orthorhombic ordered Hf0.5Zr0.5O2 (space group Cmmm) by CHGNet 0.3.0 (machine-learned potential) => cell volume per atom 13 Å3/atom
cubic ordered SnSe0.75S0.25 (space group Pm-3m) by SevenNet-0 (machine-learned potential) => cell volume per atom 27 Å3/atom
β-InGaO3 by PET-MAD-S 1.6 (machine-learned potential) => cell volume per atom 12 Å3/atom [measured: InGaO3 (P63/mmc): volume = 11.42 Å³/atom (diffraction)]
monoclinic Ge2Sb2SeS4 (space group Cm) by MACE-MPA-0 (machine-learned potential) => cell volume per atom 26 Å3/atom